DFT results

| formula | symmetry | system | method | remark | result | experiment |
|---|---|---|---|---|---|---|
| trigonal NiAs2O6 | #162 | - | r2SCAN | - | elongation of the equilibrium shape 1; formation energy of a 5 nm particle -1.223 eV per atom; sphericity of the equilibrium shape 0.92 | - |
| orthorhombic Sc3Mg4Al | #71 | - | PBEsol | - | volume 21.5 Å³/atom | - |
| triclinic Hf2ON2 | #1 | - | r2SCAN | - | density 10.49 g/cm³; energy above competing phases -3 meV/atom; cohesive energy 7.50 eV/atom | - |
| tetragonal Fe10GaAl5 | #97 | - | r2SCAN | - | elongation of the equilibrium shape 1; flatness of the equilibrium shape 1.028; mean surface energy of the equilibrium shape 1.80 J/m²; formation energy of a 5 nm particle 0.091 eV per atom; sphericity of the equilibrium shape 0.97 | - |
| trigonal YHf2N3 | #164 | (10-13)-oriented surface | PBEsol | - | work function 2.46 eV | - |
| tetragonal chromium tantalate | #109 | - | r2SCAN+U | - | calculated least direct gap 2.66 eV | CrTaO4 (alloy, P42/mnm): band gap 2.82 eV (UV-vis diffuse reflectance) |
| Y2NiGa | P21/m | neutral Ga vacancy | r2SCAN+rVV10 | - | change of the net moment by a vacancy 0.00 μB | - |
| orthorhombic thorium digermanide | #65 | - | r2SCAN | - | shear modulus 55 GPa; Young's modulus 138 GPa | - |
| monoclinic NbTeSe | #11 | - | r2SCAN+D4 | - | energy of formation -0.73 eV/atom | - |
| orthorhombic K2ZnAlF7 | #74 | - | HSE06 | - | calculated band gap 7.72 eV | - |
| monoclinic HgAu2SnTe3S | #8 | (001)-oriented surface | r2SCAN | on the second side of (001), next to Au | barrier to splitting gaseous H2 in r2SCAN 0.984 eV; energy of H2's fragments side by side in r2SCAN 0.77 eV; transition-state energy for splitting H2 in r2SCAN 0.98 eV | - |
| B2 HfCo | Pm-3m | - | r2SCAN | - | largest atomic moment 1.44 μB; magnetisation 0.35 T; size of the spin polarisation at Fermi level 63 %; lead of parallel spins over the best other order 34 meV per magnetic atom | - |
| tetragonal Ga2AlSb3 | #119 | - | r2SCAN+rVV10 | - | density 5.13 g/cm³; energy above competing phases 3 meV/atom; cohesive energy 3.25 eV/atom | - |
| Ag2HgSnS4 | Pmn21 | - | G0W0 from r2SCAN (with r2SCAN's spin-orbit coupling added) | - | calculated least direct gap by G0W0 with spin-orbit coupling 0.94 eV; calculated excess of the least direct gap over the band gap by G0W0 with spin-orbit coupling 0.00 eV | - |
| monoclinic LiGe3AsTe5 | #8 | - | HSE06 | - | calculated least direct gap 0.60 eV; calculated band gap with spin-orbit coupling 0.29 eV | - |
| Ruddlesden–Popper NaNdTiO4 | #129 | - | HSE06 | 4f levels left out | calculated band gap 4.30 eV | - |